DFT results

TiPtAu in #129 | r²SCAN | ρλ along the c-axis 25.23 10⁻¹⁶ Ω m²
CsRbPdH4 in #118 | MACE-MPA-0 (machine-learned potential) | shear modulus (VRH average) 5.47 GPa | Young's modulus E in the Hill approximation 14.69 GPa | highest zone-center phonon frequency of the computed cell 1862 cm-1 | E_mix (ref. Cs2PdH4 and Rb2PdH4, both P42/mnm) 6.389 meV/atom | ν_VRH 0.344 | longitudinal sound speed in the polycrystalline material 2.614 km s⁻¹
L12 ZrRh3 | r²SCAN | volume per atom 15.2 Å^3/atom; vs experimental value: volume 14.68 Å³/atom (diffraction)
ZrSeS in #10 | LDA | calculated minimum vertical band gap 0.570 eV